Simulation summary

Ga2SiTe (P-4m2) / HSE06 hybrid DFT / calculated Eg 0.86 eV
Fe5Mn5Si6 (Amm2, No. 38) / r2SCAN meta-GGA / calculated Eg 0.00 eV
ZrTeSe (P3m1) / r²SCAN+rVV10 / calculated Eg 0.00 eV
Sr3SbBO3 (P63/mmc) / HSE06 hybrid DFT / calculated Eg 2.93 eV
Mg3BN3 (P63cm, No. 185) / r2SCAN meta-GGA / calculated Eg 1.79 eV
MgNa2Cl4 (Pbam, No. 55) / HSE06 hybrid DFT / calculated Eg 6.48 eV
ReIn6O12 (R-3, No. 148) / r2SCAN meta-GGA / calculated Eg 0.45 eV
SrBa3I8 (I4/mmm, No. 139) / r2SCAN meta-GGA / calculated Eg 3.68 eV
AlSe2H (Pca21, No. 29) / HSE06 hybrid DFT / calculated Eg 3.51 eV
beta-K2SO4-type K2SeO4 / HSE06 hybrid DFT / calculated Eg 5.99 eV
Pd3Nb2 (I4/mmm, No. 139) / r2SCAN meta-GGA / calculated Eg 0.00 eV
MoY2O6 (P212121, No. 19) / r2SCAN meta-GGA / calculated Eg 2.87 eV
Ta5Ge3 (I4/mcm, No. 140) / r2SCAN meta-GGA / calculated Eg 0.00 eV; vs experimental value: band gap 0 eV (α, metallic, no gap)
BaSeF (C2/m, No. 12) / r²SCAN+rVV10 / calculated Eg 2.15 eV
LiCl (P63mc, No. 186), start: r²SCAN / GW (G0W0 from r²SCAN) / calculated Eg 9.38 eV; vs experimental value: LiCl (phase not stated): band gap 9.4 eV (minimum gap)
BaAgSF (P4/nmm) / HSE06 hybrid DFT / calculated Eg 2.52 eV
barium tetragermanate-type BaSi4O9 (P321, No. 150) / HSE06 hybrid DFT / calculated Eg 6.45 eV
Ruddlesden-Popper Mn2Sr3O7 / r2SCAN meta-GGA / calculated Eg 1.14 eV
Mn3Ta2Si (P63/mmc, No. 194) / r2SCAN meta-GGA / calculated Eg 0.00 eV
BiAgP2S6 (P-1, No. 2) / HSE06 hybrid DFT / calculated Eg 1.91 eV; vs experimental value: band gap 1.7 eV (powder, 295 K, diffuse reflectance)
SrCd2P2 (P-3m1) / HSE06 hybrid DFT / calculated Eg 1.48 eV; vs experimental value: band gap 1.29 eV (a direct gap, at 298 K, by photoluminescence, on a powder)
Sr3N2 (Ia-3, No. 206) / GW (G0W0 from r²SCAN) / calculated Eg 1.23 eV
Rh4YSr (F-43m, No. 216) / r2SCAN meta-GGA / calculated Eg 0.00 eV
SnMg2GeN4 (Pmn21, No. 31) / HSE06 hybrid DFT / calculated Eg 2.73 eV